Formula & Space group & Functional & Mean atomic volume [Å³/atom] & observed \\
\hline
DyZr3N2 & C2/c & r²SCAN & 17 & - \\
MgNi3C & Pm-3m & PBEsol & 11 & - \\
MgSb5 & P-3m1 & r2SCAN+rVV10 & 29 & - \\
W4MnSi2 & Immm & r²SCAN & 15 & - \\
Fe2Pd6B & Fm-3m & r²SCAN & 14 & - \\
BaClF5 & I4/mcm & r²SCAN & 16 & - \\
Cr5B2 & Cmmm & r²SCAN & 10 & - \\
NaMgIr4 & F-43m & r²SCAN & 17 & - \\
KCu2Cl4F & P21/c & r²SCAN & 24 & - \\
Sc2GaB2 & C2/m & r²SCAN & 14 & - \\
Bi2TeSe6 & C2/m & r2SCAN+rVV10 & 31 & - \\
LiV2O4 & Imma & r2SCAN+U & 10 & LiV2O4 (Fd-3m): volume = 10.00 Å³/atom (295 K, diffraction) \\
Ac2CuFeO6 & R-3 & r2SCAN+U & 12 & - \\
zinc pyrovanadate & P-1 & r²SCAN & 12 & Zn2V2O7 (C2/m): volume = 12.71 Å³/atom (diffraction) \\
MgPtMoO6 & P-1 & r²SCAN & 11 & - \\
Ba2CuNbO6 & Fm-3m & HSE06 & 13 & - \\